crystal  space group  functional  result  expt.
SiP2  P-421m  DFT (r2SCAN)  cell volume per atom 21 A^3/atom  SiP2 (Pa-3): volume = 15.36 Å³/atom (diffraction)
Pt₂GaSb  P-6m2, hexagonal  DFT (r2SCAN)  magnetic moment 0.0 μB per atom  -
KGa₃  I-4m2, tetragonal  a fit to the RPA's screening (on r2SCAN's bands)  screening parameter μ 1.13 Å⁻¹  -
TlAu(SeO₄)₂  C2/m, monoclinic  DFT (r2SCAN)  ρ 6.09 g cm⁻³; energy relative to competing phases 21 meV atom⁻¹; E_coh per atom 3.36 eV per atom  -